Relaxed structures from a DFT study of Ca on Ga's site in ZnInGaO4 (R3m)

They can include metastable forms and reference structures, such as a clean host or a free molecule. Learned potentials proposed many of the starting structures, and made any amorphous part.

A periodic cell (CaGa8In9O36Zn9, charge +1), relaxed in r2SCAN with forces of up to 0.19 eV/Å left:
63
Lattice="-4.966 -8.6013 0 4.966 -8.6013 0 -1.6553 -4.7785 8.5883" pbc="T T T"
Zn 1.49 -8.533 0.006
Zn -3.33 -5.824 0.05
Zn -1.674 -14.311 0.061
Zn -0.009 -11.459 0.062
Zn -4.911 -8.66 0.086
O 1.667 -12.475 0.234
O -0.062 -15.342 0.522
O -1.694 -12.409 0.55
O -1.607 -6.75 0.537
O 0.07 -3.938 0.549
O -3.266 -9.589 0.614
O -0.061 -9.514 0.566
O 1.639 -6.684 0.566
O 3.541 -10.137 0.742
O 3.694 -10.871 2.089
O -0.005 -17.128 2.442
O 1.668 -14.471 2.422
O -0.102 -11.385 2.448
O 1.722 -8.605 2.364
Ga 0.013 -15.242 2.539
O -1.655 -14.316 2.492
Ga -1.636 -12.4 2.526
Ca 1.858 -12.295 2.483
Ga -0.026 -9.541 2.532
Ga -1.651 -6.72 2.502
Ga 1.65 -6.66 2.524
O 0 -5.729 2.543
Ga 0.125 -3.83 2.463
O -3.272 -11.461 2.586
Ga -3.319 -9.55 2.556
O -1.666 -8.608 2.645
Ga 3.352 -9.238 2.931
O -0.207 -3.742 4.359
O -3.32 -15.335 4.456
O -0.038 -15.31 4.501
O -1.642 -12.44 4.493
O -3.428 -9.539 4.476
O 0.087 -9.537 4.468
O -1.672 -6.635 4.452
O -1.697 -18.158 4.693
O 1.681 -12.381 4.679
In -1.651 -8.604 5.38
In -1.678 -14.333 5.543
In 1.632 -14.318 5.543
In -3.358 -11.466 5.452
In -0.045 -5.716 5.478
In -0.011 -11.461 5.584
In -0.029 -17.194 5.743
In 1.595 -8.56 5.716
In 3.253 -11.502 5.815
O -3.388 -13.36 6.528
O -1.699 -10.484 6.536
O -3.252 -7.642 6.496
O -4.951 -10.585 6.639
O -0.09 -7.603 6.597
O -1.708 -16.179 6.665
O -0.019 -13.416 6.687
O 1.579 -10.465 6.706
O -1.663 -4.864 6.725
Zn -3.217 -8.031 8.332
Zn -3.353 -13.395 8.49
Zn -1.653 -10.592 8.482
Zn 0.004 -7.639 8.539

A periodic cell (CaGa24In25O100Zn25, charge +1), relaxed in r2SCAN:
175
Lattice="-8.2766 -4.7785 8.5883 0 9.557 8.5883 -8.2766 4.7785 -8.5883" pbc="T T T"
Ga -6.629 3.835 -6.057
O -8.283 4.781 -6.07
Ga -9.932 3.826 -6.048
Ga -8.275 6.685 -6.05
O -9.954 3.816 -4.104
O -6.645 3.796 -4.12
O -8.295 6.691 -4.097
In -4.951 4.764 -3.127
In -6.628 7.64 -3.058
In -13.253 1.908 -3.021
In -9.951 1.904 -3.036
In -6.632 1.903 -3.032
In -3.307 1.912 -3.022
In -11.61 4.773 -3.017
In -8.312 4.758 -3.029
In -9.946 7.633 -3.022
In -8.28 10.504 -3.004
O -6.599 5.709 -2.096
O -8.291 2.82 -1.997
O -11.604 2.861 -1.975
O -4.967 2.873 -1.99
O -9.966 5.744 -1.982
O -8.264 8.575 -1.908
Zn -6.557 5.342 -0.25
Zn -16.547 0.005 0.003
Zn -9.972 -0.016 0.031
Zn -3.293 -0.013 0.043
Zn -8.315 2.771 0.009
Zn -4.929 2.762 -0.039
Zn -14.899 2.863 0.002
Zn -11.608 2.862 -0.006
Zn -9.961 5.702 0.008
Zn -8.489 8.706 0.001
Zn -6.629 -0.018 0.06
O -8.281 4.716 0.276
O -13.259 1.895 0.571
O -9.988 1.879 0.555
O -6.586 1.896 0.555
O -3.277 1.897 0.577
O -4.895 4.675 0.563
O -11.624 4.758 0.551
O -9.991 7.652 0.559
O -8.284 10.555 0.56
O -6.394 7.082 0.734
O -6.283 6.333 2.077
O -8.239 8.608 2.371
Ga -11.592 -0.953 2.533
Ga -4.96 -0.972 2.544
O -9.949 -0.022 2.528
O -6.611 -0.04 2.512
O -3.312 -0.009 2.512
Ga -13.236 1.919 2.53
Ga -9.942 1.886 2.544
Ga -6.625 1.862 2.535
Ga -3.304 1.899 2.539
O -8.278 2.692 2.479
O -14.9 2.862 2.54
O -11.586 2.87 2.518
O -1.651 2.86 2.526
Ga -14.897 4.765 2.544
Ga -11.624 4.776 2.545
Ga -4.821 4.758 2.474
Ga -1.601 4.757 2.545
Ca -8.124 4.874 2.495
O -13.271 5.721 2.547
O -10.087 5.808 2.499
O -4.959 8.689 2.476
Ga -11.594 10.51 2.543
Ga -8.293 10.548 2.539
O -9.941 11.471 2.53
O -6.627 11.472 2.517
Ga -8.287 -0.958 2.553
O -13.245 0.003 2.564
O -4.964 2.855 2.551
O -3.231 5.731 2.569
Ga -13.249 7.627 2.558
Ga -9.99 7.65 2.552
Ga -3.308 7.645 2.57
O -11.613 8.614 2.56
Ga -4.951 10.584 2.551
Ga -6.596 7.971 2.909
O -5.128 4.873 4.367
O -11.571 -0.974 4.484
O -8.279 -0.965 4.493
O -4.973 -0.968 4.487
O -13.231 1.935 4.479
O -9.951 1.912 4.511
O -6.633 1.894 4.497
O -3.323 1.911 4.48
O -14.912 4.769 4.516
O -11.619 4.761 4.531
O -1.645 4.76 4.511
O -13.254 7.628 4.505
O -9.883 7.677 4.501
O -3.373 7.668 4.506
O -8.276 10.445 4.477
O -11.599 10.518 4.489
O -4.977 10.483 4.511
O -8.243 4.816 4.694
O -6.647 7.649 4.682
In -4.994 2.86 5.503
In -3.337 5.734 5.503
In -11.601 8.599 5.54
In -8.278 -2.869 5.574
In -9.931 0.001 5.562
In -6.627 -0.01 5.57
In -11.601 2.859 5.591
In -8.291 2.861 5.588
In -13.258 5.718 5.591
In -9.951 5.731 5.59
In -14.903 8.599 5.562
In -1.653 8.599 5.565
In -8.325 8.622 5.723
In -4.949 8.621 5.714
In -6.655 5.715 5.788
O -9.932 -1.912 6.626
O -6.628 -1.92 6.626
O -11.609 0.931 6.62
O -8.282 0.947 6.632
O -4.98 0.958 6.613
O -3.368 3.847 6.569
O -14.911 6.689 6.632
O -11.599 6.698 6.624
O -1.683 6.681 6.607
O -13.253 9.55 6.615
O -13.298 3.792 6.703
O -9.969 3.802 6.67
O -6.577 3.765 6.679
O -8.327 6.721 6.732
O -4.943 6.662 6.669
O -9.992 9.574 6.651
O -6.625 9.577 6.68
O -3.28 9.568 6.659
Zn -3.374 3.816 8.55
Zn -9.91 -1.915 8.588
Zn -11.542 0.938 8.565
Zn -8.264 0.947 8.593
Zn -4.978 0.941 8.577
Zn -13.16 3.815 8.649
Zn -9.924 3.806 8.621
Zn -6.621 3.783 8.642
Zn -14.886 6.714 8.587
Zn -11.59 6.683 8.585
Zn -4.96 6.667 8.649
Zn -1.69 6.714 8.572
Zn -13.245 9.56 8.573
Zn -8.308 6.678 8.687
O -8.269 -2.872 9.159
O -9.913 -0.011 9.165
O -6.627 -0.013 9.161
O -11.573 2.824 9.209
O -8.286 2.848 9.188
O -4.963 2.841 9.184
O -13.255 5.727 9.153
O -9.97 5.706 9.193
O -6.627 5.71 9.163
O -3.295 5.708 9.16
O -14.892 8.609 9.161
O -11.623 8.578 9.163
O -8.301 8.606 9.175
O -4.952 8.585 9.152
O -1.639 8.594 9.161
O -8.258 0.948 11.136
Ga -8.276 2.856 11.149
O -6.624 3.811 11.123
Ga -6.625 5.722 11.137
O -11.582 6.699 11.13
O -8.284 6.679 11.098
O -4.97 6.677 11.092
O -9.936 3.811 11.152
Ga -9.937 5.723 11.151
O -8.285 2.856 13.095
O -9.936 5.729 13.092
O -6.631 5.732 13.078
O -8.278 4.773 15.214

A periodic cell (CaGa8In9O36Zn9, charge +1), relaxed in HSE06 with forces of up to 0.13 eV/Å left:
63
Lattice="-4.966 -8.6013 0 4.966 -8.6013 0 -1.6553 -4.7785 8.5883" pbc="T T T"
Zn -1.664 -14.32 0.045
Zn -0.009 -11.469 0.036
Zn -3.325 -5.824 0.034
Zn -4.89 -8.64 0.069
O 1.661 -12.485 0.264
O -0.05 -15.343 0.532
O -1.613 -6.748 0.535
O -1.684 -12.419 0.55
O -3.279 -9.587 0.617
O -0.049 -9.528 0.57
O 1.65 -6.69 0.574
O 0.046 -3.93 0.567
O 3.531 -10.138 0.749
O 3.632 -10.844 2.048
O 1.672 -14.478 2.441
O 1.71 -8.589 2.401
O -0.009 -17.127 2.475
Ga 0.017 -15.246 2.549
O -1.65 -14.317 2.506
Ga -1.64 -12.403 2.529
Ca 1.831 -12.306 2.488
O -0.114 -11.382 2.472
Ga -0.031 -9.545 2.54
Ga -1.653 -6.725 2.508
Ga 1.653 -6.661 2.538
O 0.002 -5.741 2.532
Ga 0.125 -3.841 2.474
O -3.276 -11.468 2.558
Ga -3.318 -9.555 2.556
O -1.665 -8.608 2.608
Ga 3.339 -9.238 2.923
O -0.19 -3.749 4.358
O -3.32 -15.318 4.471
O -0.032 -15.296 4.511
O -1.654 -12.432 4.504
O -3.398 -9.552 4.474
O 0.07 -9.53 4.481
O -1.66 -6.65 4.466
O -1.692 -18.152 4.685
O 1.683 -12.385 4.68
In -1.651 -8.603 5.409
In -1.674 -14.329 5.539
In 1.64 -14.325 5.538
In -3.349 -11.462 5.474
In -0.042 -5.72 5.486
In -0.011 -11.459 5.577
In -0.019 -17.191 5.701
In 1.6 -8.56 5.702
In 3.263 -11.497 5.784
O -3.385 -13.361 6.53
O -1.687 -10.487 6.547
O -3.262 -7.649 6.49
O -1.696 -16.186 6.639
O -4.953 -10.572 6.615
O -0.075 -7.609 6.601
O -0.014 -13.406 6.668
O 1.592 -10.47 6.683
O -1.661 -4.85 6.702
Zn -3.244 -8.018 8.332
Zn -3.347 -13.398 8.506
Zn -1.649 -10.585 8.507
Zn -0.19 -13.298 8.573
Zn 0.002 -7.65 8.551

A periodic cell (CaGa8In9O36Zn9, charge +1), relaxed in DD-RSH-CAM with forces of up to 0.11 eV/Å left:
63
Lattice="-4.966 -8.6013 0 4.966 -8.6013 0 -1.6553 -4.7785 8.5883" pbc="T T T"
Zn -1.663 -14.321 0.044
Zn -0.015 -11.468 0.031
Zn -3.325 -5.817 0.035
Zn -4.871 -8.631 0.071
O 1.659 -12.482 0.277
O -0.049 -15.342 0.542
O -1.613 -6.745 0.541
O -1.686 -12.422 0.557
O -3.277 -9.585 0.625
O -0.048 -9.524 0.576
O 1.649 -6.687 0.581
O 0.039 -3.923 0.577
O 3.536 -10.144 0.782
O 3.618 -10.858 2.059
O 1.672 -14.495 2.439
O 1.708 -8.584 2.412
O -0.01 -17.131 2.484
Ga 0.016 -15.254 2.549
O -1.649 -14.318 2.503
Ga -1.647 -12.402 2.53
Ca 1.801 -12.321 2.494
O -3.28 -11.469 2.547
O -0.132 -11.373 2.467
Ga -0.037 -9.543 2.541
Ga -1.652 -6.726 2.511
Ga 1.655 -6.66 2.54
O 0.005 -5.743 2.526
Ga 0.128 -3.845 2.477
Ga -3.313 -9.556 2.559
O -1.664 -8.605 2.601
Ga 3.337 -9.25 2.908
O -0.175 -3.756 4.361
O -3.319 -15.311 4.47
O -0.028 -15.291 4.509
O -1.656 -12.432 4.502
O -3.385 -9.555 4.471
O 0.064 -9.531 4.48
O -1.655 -6.653 4.467
O -1.688 -18.147 4.671
O 1.682 -12.39 4.689
In -1.648 -8.602 5.412
In -1.671 -14.33 5.532
In 1.643 -14.329 5.54
In -3.344 -11.46 5.478
In -0.041 -5.723 5.488
In -0.01 -11.457 5.577
In -0.017 -17.192 5.682
In 1.605 -8.562 5.685
In 3.267 -11.494 5.769
O -3.382 -13.361 6.523
O -1.681 -10.488 6.545
O -3.266 -7.654 6.487
O -1.693 -16.191 6.624
O -4.955 -10.569 6.602
O -0.064 -7.612 6.593
O -0.018 -13.404 6.658
O 1.6 -10.468 6.672
O -1.657 -4.846 6.694
Zn -3.253 -7.999 8.341
Zn -3.344 -13.395 8.512
Zn -1.649 -10.575 8.52
Zn -0.206 -13.287 8.57
Zn 0.001 -7.653 8.557

A periodic cell (CaGa8In9O36Zn9, charge +1, net moment 2 μB), relaxed in DD-RSH-CAM with forces of up to 0.23 eV/Å left:
63
Lattice="-4.966 -8.6013 0 4.966 -8.6013 0 -1.6553 -4.7785 8.5883" pbc="T T T"
Zn -1.666 -14.313 0.003
Zn -4.94 -8.625 0.019
Zn -3.307 -5.93 0.022
Zn -1.504 -2.803 0.004
O 1.643 -12.422 0.226
Zn 1.706 -8.561 0.208
O -0.06 -15.322 0.547
O 0.026 -9.496 0.506
O -1.597 -6.725 0.532
O -1.689 -12.425 0.555
O -3.282 -9.564 0.586
O 3.335 -9.539 0.559
O 1.657 -6.653 0.588
O 0.044 -3.843 0.559
O 1.66 -14.581 2.396
O 3.464 -11.388 2.436
O -0.174 -11.345 2.421
O 0.006 -17.22 2.539
Ga -0.012 -15.345 2.53
Ga -1.691 -12.395 2.527
Ga -3.302 -9.563 2.543
Ga -0.02 -9.52 2.526
O -1.65 -8.614 2.524
O 1.672 -8.605 2.472
Ga -1.632 -6.743 2.512
Ga 1.65 -6.669 2.528
O -0.01 -5.726 2.516
O -1.642 -14.324 2.557
O -3.317 -11.466 2.564
Ga 3.349 -9.558 2.571
Ga 0.026 -3.813 2.55
Ca 1.633 -12.46 2.68
O -3.337 -15.319 4.449
O -1.676 -18.188 4.519
O 0.014 -15.287 4.511
O -5.01 -12.424 4.516
O -1.632 -12.419 4.501
O -3.318 -9.55 4.499
O 0.02 -9.524 4.478
O -1.641 -6.701 4.48
O 1.519 -12.51 4.843
In -1.701 -14.359 5.399
In -3.331 -11.472 5.533
In -1.649 -8.601 5.534
In 0.006 -5.736 5.534
In -0.02 -17.22 5.553
In 1.72 -14.442 5.586
In -0.056 -11.354 5.568
In 1.657 -8.592 5.56
In 3.291 -11.481 5.672
O -3.281 -13.401 6.549
O -1.663 -16.198 6.573
O -4.972 -10.518 6.633
O -1.689 -10.492 6.59
O 1.63 -10.458 6.629
O -3.311 -7.674 6.617
O 0.001 -7.632 6.584
O -1.618 -4.827 6.636
O -0.021 -13.375 6.68
Zn -1.813 -16.142 8.541
Zn -3.305 -13.384 8.533
Zn -1.652 -10.502 8.577
Zn -0.007 -7.64 8.561
